DFT results

Ga2BiScO6 in P-3, constrained to the YScGa2O6 lattice | PBEsol | electron effective mass m*: 1.07 m0
AlFe7 in I4/mmm, +2.4% (001) biaxial strain | MACE-MPA-0 (machine-learned potential) | mean atomic volume: 12.2 Å^3/atom
MgGeN2 in R-3m, +0.5% uniaxial strain along [1-100] | HSE06 | c lattice constant: 14.85 Å | mass density: 5.543 g/cm³ | ⟨dNN⟩: 2.066 Å | minimum distance from Ge to its nearest neighbors: 2.024 Å | longest Ge bond length in the first coordination shell: 2.037 Å | ⟨ε⊥⟩: -0.093 %; vs experimental value: unstrained MgGeN2 (Pna21): density 4.41 g/cm³ (X-ray density, X-ray powder diffraction)
B4AlP3As2 in Imm2 | PBEsol | polycrystalline longitudinal sound velocity: 8.593 km/s | polycrystalline transverse sound velocity: 5.322 km/s | elastic Debye temperature θD: 725.3 K
nickel thiophosphate in C2/m | LDA | largest single-site spin moment (m_max): 0.982 μ_B; vs experimental value: ordered moment 1.05 μB (monoclinic layered honeycomb, for Ni, quoted from earlier experiment)
Tl3Co2Mn in P4/mmm | PBEsol | heat of formation: 0.57 eV per atom
Hf3Ba4O10 in I4/mmm | r²SCAN | mean atomic volume: 15.3 Å^3/atom
B2 AlPd in Pm-3m | PBEsol | DOS near EF (about ±0.2 eV): 0.315 states/eV per atom | Fermi velocity averaged over the Fermi surface: 10.48 10⁵ m/s
Rh3VAs4 in Pm | r²SCAN | incompressibility: 152 GPa
Au4In3Sb in P2/c | MACE-MPA-0 (machine-learned potential) | heat of formation: -0.16 eV per atom
Ni6Pd2Pt in C2/m | EAM (force field) | mean atomic volume: 12.2 Å^3/atom
Sn4HfSe10 in P-3m1 | rev-vdW-DF2 | mean atomic volume: 26.1 Å^3/atom